Ba3In2O6 (I4/mmm), [110], [001] shear strain component = +1.5% by HSE06 => calculated E_g 2.14 eV; vs observed: unstrained Ba3In2O6 (tetragonal, I4/mmm): band gap = 2.8 eV (powder)